Simulation summary

Formula	Space group	experimental value	Functional	Remark	Elastic Debye temperature [K]
Ba4P2ClBr	P2/m	-	DFT (PBEsol)	-	198.9
Cs2Rb2BeAs2	R-3m	-	DFT (PBEsol)	-	125.9
MgZrRuAu	P4mm	-	DFT (PBEsol)	-	278.0
Ti2Au	I4/mmm	-	DFT (PBEsol)	-	310.0
Zr6ScGa2C3	C2/m	-	DFT (PBEsol)	-	332.9
Na2MgHfTe4	P2/m	-	DFT (PBEsol)	-	201.0
BaScS2F	P4/mmm	-	DFT (PBEsol)	-	402.8
NaInTe2	P-3m1	-	BEEF-vdW	-	161.2
BaCu2Sn2	C2/m	-	hybrid DFT (HSE06)	-	238.4
lithium niobate-type MgTiO3	-	MgTiO3 (R-3): Debye temperature 687 K (from elastic constants, from the density and sound velocities measured by Liebermann)	DFT (PBEsol)	-	709.2
MgHgIn2F10	P-1	-	DFT (r2SCAN)	-	238.7
HfAlC2	P4/mmm	-	DFT (PBEsol)	-	541.4
CdMgSSe	Cm	-	DFT (PBEsol)	-	224.5
MgPd2Ga	P4/mmm	-	HISS	doubtful: it relaxed to a cell whose proportions differ from the given one's by over 8%	292.3
Zn7S6Se	R3m	-	DFT (PBEsol)	-	341.6
CsK2LiCl4	Cmmm	-	rev-vdW-DF2	-	206.7
BaLa2Zn2	Cmmm	-	HSE12s	-	148.8
BaIrCuZn	R3m	-	DFT (PBEsol)	-	206.9
Ba2Y2O5	C2/m	-	DFT (PBEsol)	-	356.9
Tl2PdHgCl6	C2/m	-	DFT (PBEsol)	-	111.7
BaSrAuZn	R3m	-	DFT (PBEsol)	-	117.8
NaAlS2	R3m	-	DFT (PBEsol)	-	455.1
IrGe2	Pnnm	-	DFT (PBEsol)	-	333.2
TaW3Mo4	Pmmm	-	DFT (PBEsol)	-	401.7
Sc2Ge2Te7	C2/m	-	DFT (PBEsol)	-	147.7
Rb2AuBr	P4/mmm	-	BEEF-vdW	-	121.6
La2W4PbSiGe2C2	I4mm	-	hybrid DFT (HSE06)	-	385.8
Fe2SiGe	P4/mmm	-	DFT (LDA)	-	509.2
Li5PS	P4/mmm	-	DFT (PBEsol)	-	654.8
Cs3GaF6	P-1	-	DFT (PBEsol)	-	137.8
Ti2TaSn	Cmcm	-	DFT (PBEsol)	-	335.4
Li2SrPbP2	P-3m1	-	DFT (PBEsol)	-	311.2